Computed values

In experiments on Si0.5Ge0.5 (diamond-type random alloy, Fd-3m), the highest zone-centre phonon is 490 cm⁻¹ (film, 300 K, Raman scattering). According to Tersoff (force field), ordered Si₀.₅Ge₀.₅ (P3m1) (+1.2% uniaxial strain parallel to [11-20]) (remark: without LO-TO splitting) has a highest phonon wavenumber at q = 0 (without LO–TO splitting) of 504 1/cm.

According to PBE, Pd5PbSn (R3m) has a volumetric mass density of 11.04 g/cm^3, a mean distance to the closest neighbouring atom of 2.685 angstrom, a cell parameter a of 4.562 angstrom, a cell parameter along the c axis of 21.47 angstrom and an average distance from the Sn site to its 11 nearest neighbors of 2.947 angstrom.

According to GFN1-xTB (tight binding), GaAlAs2 (C2) has a V/N of 22.8 Å3/atom.

According to mBJ, perovskite CdSnO₃ (+2.25% uniaxial strain parallel to [010]) has a me* of 0.28 mₑ.

At the SevenNet-0 (machine-learned potential) level, CoNi2Si6 (P-3m1) shows a V/N of 13.2 Å3/atom.

At the HSE06@PBE level, KLiHI (P4mm) ((100)-plane biaxial strain: +3%, cell clamped out of plane) shows a computed E_gap of 4.52 eV.

At the LDA level, Ti₃NiSi₄ (Pm) (+0.5% uniaxial strain parallel to [010]) shows a computed E_gap of 0.00 eV.

At the PBEsol level, Co₂PdNiGe₄ (Pm) (+2% uniaxial deformation along [010], cell otherwise fixed) shows a N(E) within ~0.2 eV of EF of 0.325 states/eV per atom, a ΔE vs. the undeformed cell of 2.817 meV atom⁻¹ and a uniaxial stress (tension positive) of 3.583 GPa.

According to PBE, Ti₅MoC₆ (C2/m) has a N(E) within ~0.4 eV of EF of 0.291 states/eV per atom.

At the LDA level, HfPbO₄ (P-4m2) (pressure: 5 GPa) shows a computed E_gap of 0.57 eV.

At the PBE level, La11MnNi3Ge6 (Cm) shows a formation energy of -0.63 eV atom⁻¹.

When LaAlO3 (Pm-3m) is measured, the volume is 11.11 Å³/atom (diffraction). At the r2SCAN+D4 level, cubic LaAlO₃ (Pm-3m) shows a V/N of 10.8 Å3/atom.

As measured, TiSi2 (Fddd) at ambient pressure has a volume of 14.14 Å³/atom (diffraction). At the r2SCAN level, C54-TiSi₂ (pressure: 6 GPa) shows a V/N of 13.5 Å3/atom.

At the LAK level, LiNbSe₃ (R-3c) shows a computed E_gap of 0.00 eV.

According to EAM (force field), Fe₅Ni (Cmmm) (-1% uniaxial strain parallel to [100]) has a V/N of 11.5 Å3/atom.

At the r2SCAN level, HgPbO₃ (R32) ((0001) biaxial strain, ε = +1%) shows a cell parameter a of 5.900 angstrom, a cell parameter along the c axis of 14.69 angstrom, a volumetric mass density of 10.25 g/cm^3, a mean distance to the closest neighbouring atom of 2.221 angstrom, a shortest bond length from Hg to its first coordination sphere of 2.271 angstrom and a distance from Hg to its farthest first-shell neighbor of 2.271 angstrom.